Compound	Symmetry	Case	experiment	Method	Remark	Result
LaCuAl₃	I4mm	-	-	PBE	-	D(E) averaged from about 0.2 eV below to about 0.2 eV above E_F 0.288 states/eV per atom
NaMnO₂	P1̄	-0.5% uniaxial strain along [001]	unstrained NaMnO2 (C2/m): volume 10.70 Å³/atom (diffraction)	PBE	-	volume 11.2 A^3/atom
willemite-II Si₃N₄	-	-	Si3N4 (amorphous): electron mass 0.5 m_e (film, approximate value)	PBEsol	-	electron effective mass 0.76 m_0
InGa2BN4	Cm	at 20 GPa	-	PBEsol	-	a-axis lattice constant 11.16 Å; unit-cell edge length b 2.984 Å; lattice constant c 5.259 Å; density 6.749 g/cm3; mean nearest-neighbour distance 1.732 Å; minimum distance from B to its nearest neighbors 1.538 Å
Ga₅AlN₆	Cm	at 7.5 GPa	-	BLYP+D3(BJ)	-	computed energy gap 2.52 eV
SnSeTe	-	two-dimensional structure	-	PBE	-	D(E) averaged from about 0.2 eV below to about 0.2 eV above E_F 0.696 states/eV per atom
Pd₃PtGe₂Si₂	Pm	-	-	vdW-DF	-	N(E_F) 0.233 states/eV per atom
beta-Ge₃N₄	-	+0.75% biaxial strain in the (0001) plane	unstrained Ge3N4 (Fd-3m): highest zone-centre phonon 856 cm⁻¹ (powder, Raman spectroscopy)	PBEsol	without LO-TO splitting	maximum zone-center phonon frequency (no LO-TO splitting) 878 cm⁻¹
AgSbNCl	R3m	-	-	rev-vdW-DF2	-	E_f 0.09 eV/atom
GeSi₇	P4̄3m	-1.2% biaxial strain in the (001) plane	-	PBE	without LO-TO splitting	maximum zone-center phonon frequency (no LO-TO splitting) 500 cm⁻¹
CdZnTe₂	P3m1	+0.75% biaxial strain in the (0001) plane	-	CHGNet 0.3.0 (machine-learned potential)	-	strain energy E_s 0.384 meV atom⁻¹; mean in-plane stress σ_∥ (positive = tensile) 0.225 GPa
WVS₃Te	P3m1	-	-	r²SCAN	doubtful: it includes the strain energy of another functional's geometry	E_f -0.71 eV/atom
ScAlTa₂O₈	Imm2	-	-	PBE	-	electron effective mass 0.90 m_0
fluorite CdF2	Fm-3m	on the lattice of CaF2	-	PBEsol	-	mean nearest-neighbour distance 2.350 Å; avg. NN distance at the Cd site (8 neighbors) 2.350 Å
NbPI	P-6m2	-	-	PBE+D3(BJ)	-	D(E) averaged from about 0.2 eV below to about 0.2 eV above E_F 0.600 states/eV per atom
Li2S	Pnma	-	-	PBEsol	-	computed energy gap 3.75 eV
LiSbSe₂	Cm	-	-	PBE	doubtful: the gap is so narrow that the bands may be inverted	electron effective mass 0.06 m_0
cubic SrTiO3	Pm-3m	-1.5% uniaxial strain along [111]	-	rSCAN	-	reciprocal of the direction-averaged inverse hole effective mass 1.181 m_0
AlGa3O6	Cm	-	-	PBEsol	-	a-axis lattice constant 12.15 Å; unit-cell edge length b 3.006 Å; lattice constant c 5.775 Å; density 5.390 g/cm3; mean nearest-neighbour distance 1.857 Å; lattice angle β of the conventional cell 104.0 degrees
NaHTeO₄	P2₁/c	-	-	PBE0@PBE	-	computed min. direct gap 5.057 eV
TaPd₃	Pm3̄m	-	-	WC	-	D(E) averaged from about 0.2 eV below to about 0.2 eV above E_F 1.617 states/eV per atom; ⟨v_F⟩ 2.090 10⁵ m/s
SrSnO3	Pm-3m	on the lattice of SrTiO3	-	PBE	without LO-TO splitting	maximum zone-center phonon frequency (no LO-TO splitting) 844 cm⁻¹
Li₈HfO₆	R3̄	+2% biaxial strain in the (0001) plane, other dimensions held	-	PBEsol	-	electron effective mass 0.61 m_0
HfSi₅N₈	Pm	-	-	r²SCAN	-	computed min. direct gap 3.442 eV
CsRbAuInCl₆	F4̄3m	-	-	PBEsol	-	computed energy gap 0.00 eV
MoWSSe₃	P3m1	-1.5% uniaxial strain along [0001]	-	LDA	-	reciprocal of the direction-averaged inverse hole effective mass 0.848 m_0
SrPbRu₂O₆	I4̄2m	-	-	WC	-	D(E) averaged from about 0.2 eV below to about 0.2 eV above E_F 0.530 states/eV per atom; spin polarization near E_F -29.41 %; largest on-site spin moment 1.148 μB
cubic InN	-	+1% uniaxial strain along [111]	-	PBE	-	wavenumber of the lowest-lying optical phonon at the Brillouin zone centre (negative if imaginary) 430.8 cm⁻¹
MgCuO₂	P3m1	-	-	PBE	-	density 4.156 g/cm3; mean nearest-neighbour distance 1.973 Å; a-axis lattice constant 3.271 Å; lattice constant c 10.33 Å; avg. NN distance at the Cu site (4 neighbors) 1.985 Å
Zn₂SeTe	R3m	-	-	CHGNet 0.3.0 (machine-learned potential)	without LO-TO splitting	maximum zone-center phonon frequency (no LO-TO splitting) 166 cm⁻¹
Ag₃Zn	Pm3̄m	-	-	AM05	-	volume 15.9 A^3/atom
LaFeS₃	R3m	-	-	LAK	-	largest on-site spin moment 3.502 μB